Calculated properties

Calculations on La$_2$Rh$_2$Pd$_2$BiSbAs$_2$ [#99] ((1,1) superlattice) with vdW-DF-C09 (remark: doubtful: it includes the strain energy of another functional's geometry) yield a formation energy from the elements of -0.85 eV atom⁻¹.
With DFT-HSE06, we obtain for chalcopyrite MgSnSb$_2$ a formation energy from the elements of -0.21 eV atom⁻¹.
When Ti3Al (P63/mmc) is measured, the formation enthalpy is -100 kJ/mol. Calculations on Ti3Al [P63/mmc] with BEEF-vdW (remark: doubtful: it includes the strain energy of another functional's geometry) yield a formation energy from the elements of -0.29 eV atom⁻¹.
Calculations on a nanosheet of Sb$_2$SSe$_2$ (2L, θ = 180°, Se atop S) with HSE03 yield a theoretical direct band gap of 0.662 eV.
With DFT-HSE06, we obtain for In$_2$NbVO$_8$ [#38] ((1,1) superlattice) a theoretical E$_g$ of 4.76 eV.
Calculations on MgCdSe$_2$ [#122] with DFT-r2SCAN yield a theoretical E$_g$ of 2.12 eV.
Calculations on a nanosheet of GaAlSeS with r2SCAN-L (remark: doubtful: it includes the strain energy of another functional's geometry) yield a formation energy from the elements of -0.82 eV atom⁻¹.
Calculations on Cr$_3$Mo$_3$Ge$_2$ [#155] ((1,1) superlattice) with SevenNet-0 (machine-learned potential) yield an average volume per atom of 13.7 Å³ per atom.
Calculations on MoFeIr2 [P4/mmm] with optPBE-vdW yield a formation energy from the elements of -0.20 eV atom⁻¹.
With DFT-r2SCAN, we obtain for CoInSn [#125] ((2,2) superlattice) a density of electronic states g(E) within roughly 0.4 eV on either side of the Fermi level of 0.596 states/eV per atom, a Voigt–Reuss–Hill shear modulus of 53.61 GPa, a Hill-averaged Young's modulus of 135.7 GPa, a Voigt-Reuss-Hill Poisson ratio ν$_{VRH}$ of 0.266, a longitudinal sound velocity v$_l$ (polycrystalline) of 4.380 km/s and a transverse sound velocity v$_t$ of the polycrystalline aggregate of 2.474 km/s.
Calculations on Cu2InAlS2TeSe [P1] (1 + 1 superlattice) with PET-MAD-S 1.6 (machine-learned potential) yield a Voigt–Reuss–Hill shear modulus of 25.31 GPa, a Hill-averaged Young's modulus of 66.98 GPa, a maximum zone-centre phonon frequency ω$_{max}$ of the modelled cell of 404.5 1/cm, a Voigt-Reuss-Hill Poisson ratio ν$_{VRH}$ of 0.323, a longitudinal sound velocity v$_l$ (polycrystalline) of 4.420 km/s and a transverse sound velocity v$_t$ of the polycrystalline aggregate of 2.259 km/s.
With TASK, we obtain for TaTeS$_3$ [#40] a density of electronic states g(E) within roughly 0.4 eV on either side of the Fermi level of 0.249 states/eV per atom.
Measurements on Sr3SiO (Pnma) find a volume of 25.54 Å³/atom (diffraction). With PBEsol0, we obtain for cubic inverse perovskite Sr$_3$SiO an average volume per atom of 24.7 Å³ per atom.
In the lab, CaCl2 (deformed rutile, Pnnm) shows a static permittivity of 10.5. Calculations on calcium chloride [#136] with DFT-PBEsol yield a static dielectric constant of 7.1.
Calculations on TaVIr2 [P4/mmm] (4 + 4 superlattice) with vdW-DF-C09 (remark: doubtful: it includes the strain energy of another functional's geometry) yield a formation energy from the elements of -0.54 eV atom⁻¹.
With DFT-r2SCAN, we obtain for ZrTiIr$_6$ [#225] ((1,1) superlattice) a density of electronic states g(E) within roughly 0.4 eV on either side of the Fermi level of 0.710 states/eV per atom.
Calculations on Mg$_4$PdPtCu$_6$ [#166] ((2,2) superlattice) with DFT-PBEsol yield an average volume per atom of 14.5 Å³ per atom.
Experiment gives AuCu3 (Pm-3m) a volume of 13.08 Å³/atom (diffraction). Calculations on AuCu$_3$ [#139] with DFT-r2SCAN yield an average volume per atom of 13.1 Å³ per atom.
Calculations on Ga$_2$AsP [#26] ((1,1) superlattice) with HSE03 yield an average volume per atom of 21.7 Å³ per atom.
In experiments on AlAs (F-43m), the volume is 22.67 Å³/atom (diffraction). With OFR2, we obtain for NiAs-type aluminum arsenide [#194] an average volume per atom of 18.0 Å³ per atom.
Calculations on DyKO2 [R-3m, #166] with DFT-HSE06 yield a maximum spin magnetic moment on a single atom of 4.878 μB.
Calculations on Rb$_2$SrCaP$_2$ [#115] with SCAN yield an average volume per atom of 35.0 Å³ per atom.
With DFT-PBEsol, we obtain for Co$_2$Cu [#139] a density of electronic states g(E) within roughly 0.4 eV on either side of the Fermi level of 1.012 states/eV per atom, a spin polarization near the Fermi level of -55.70 %, a maximum spin magnetic moment on a single atom of 1.500 μB, a magnetocrystalline anisotropy K per atom (K > 0 for an easy axis) of -0.051 meV per atom, a uniaxial magnetocrystalline anisotropy constant K$_u$ (positive for easy axis) of -0.764 MJ/m³ and an orbital magnetic moment of the most magnetic element of 0.061 μB.
Calculations on ScZrN$_2$ [#123] with DFT-r2SCAN yield an average volume per atom of 11.7 Å³ per atom.